DFT results

| Crystal | Symmetry | Case | Method | Volume [Å³ per atom] | experiment |
|---|---|---|---|---|---|
| HfSiO4 | P2 | uniaxial strain ε = -0.75% along [010] | PET-OMAD-S (machine-learned potential) | 18.5 | unstrained HfSiO4 (I41/amd): volume = 10.73 Å³/atom (diffraction) |
| HfSi3O8 | Fmm2 | at 6 GPa | PET-OMat-S (machine-learned potential) | 19.5 | - |
| WNbS3Te | Pm | - | PBE+D3(BJ) | 19.5 | - |
| WBa3S6 | Fm-3m | under 4.5 GPa pressure | PET-MAD-S 1.6 (machine-learned potential) | 27.0 | - |